- black P (space group Cmce): HSE06+D3(BJ) (remark: without LO-TO splitting) top zone-centre optical mode 494 cm⁻¹ [experiment: highest zone-centre phonon = 467 cm⁻¹ (orthorhombic A17 black phosphorus, Raman)]
- Na2CsNbO4 (space group I-42m), -1% biaxial strain in the (001) plane: r2SCAN+D3(BJ) (remark: without LO-TO splitting) top zone-centre optical mode 817 cm⁻¹
- high-pressure clinoenstatite (magnesium metasilicate) (space group C2/c, No. 15): PET-MAD-S 1.6 (machine-learned potential) (remark: without LO-TO splitting) top zone-centre optical mode 1042 cm⁻¹ [experiment: MgSiO3 (R-3): highest zone-centre phonon = 802 cm⁻¹ (powder, 293 K, Raman spectroscopy)]
- BaGeTe2 (space group R-3m, No. 166): PET-MAD-S 1.6 (machine-learned potential) (remark: without LO-TO splitting) top zone-centre optical mode 140 cm⁻¹
- ferroelectric sodium nitrite, under 5 GPa: PET-OMat-S (machine-learned potential) (remark: without LO-TO splitting) top zone-centre optical mode 1336 cm⁻¹ [experiment: NaNO2 (Imm2) at ambient pressure: highest zone-centre phonon = 1327 cm⁻¹ (powder, Raman)]
- beta-cristobalite silica (space group I-42d, No. 122): MACE-MPA-0 (machine-learned potential) (remark: without LO-TO splitting) top zone-centre optical mode 1092 cm⁻¹ [experiment: SiO2 (P42/mnm): highest zone-centre phonon = 966.2 cm⁻¹ (Raman)]
- Ta2Mn (space group P2_1/m, No. 11): DFT-PBEsol (remark: without LO-TO splitting) top zone-centre optical mode 249 cm⁻¹
- iron tetraboride (FeB4) (space group Immm, No. 71): DFT-PBEsol (remark: without LO-TO splitting) top zone-centre optical mode 977 cm⁻¹